Mg$_{2}$Cu in Fddd
functional: r2SCAN+rVV10
enthalpy of formation: -0.08 eV/atom
observed: formation enthalpy -29 kJ/mol, or -0.099 eV per atom (by calorimetry)

CaNd$_{2}$Te$_{8}$Se$_{2}$ in P$\bar{4}$m2
functional: r2SCAN
a-axis plasma energy ħω_p: 8.62 eV
Drude plasma frequency for E ∥ b: 8.62 eV
c-axis plasma frequency: 0.24 eV
r2SCAN mean in-plane plasma frequency ω$_{p}$,∥: 8.62 eV

w-boron arsenide
functional: r2SCAN+rVV10
elastic shear modulus: 140 GPa
Young's modulus of elasticity: 316 GPa
observed: BAs (cubic, F-43m): Young's modulus 388 GPa (single crystal); BAs (zinc blende, F-43m): shear modulus 128 GPa (single crystal, from measured elastic constants)

Os$_{4}$Te$_{3}$Se$_{5}$ in R3
functional: a learned potential, quasi-harmonic to first order, on a structure that the potential relaxed and DFT didn't
coefficient of linear thermal expansion parallel to c at room temperature (machine learning force field): 6.3 ×10⁻⁶ K⁻¹

Sb$_{3}$Te$_{2}$ in R$\bar{3}$m
functional: r2SCAN
majority-minus-minority spin polarisation of the current: 0.00 %
ω$_{p}$,min over all directions: 4.83 eV
largest plasma energy ħω_p along any direction: 5.35 eV
ρλ product: 15.1 10⁻¹⁶ Ω m²
ρ$_{0λ}$ along the optimal transport axis: 14.6 10⁻¹⁶ Ω m²
resistivity × electron MFP, worst axis: 16.2 10⁻¹⁶ Ω m²

Ir$_{7}$Al in Fm$\bar{3}$m
functional: r2SCAN
density: 20.19 g/cc
E$_{hull}$ (compound itself excluded from the hull): 11 meV/atom
cohesive energy: 6.93 eV/atom
density of states at the Fermi energy: 0.64 per eV per atom

Y$_{2}$Hf$_{3}$O$_{9}$ in P$\bar{1}$
functional: r2SCAN
enthalpy of formation: -3.88 eV/atom

TiPtPb in F$\bar{4}$3m
functional: r2SCAN
net magnetic moment μ: 0.00 μ_B/atom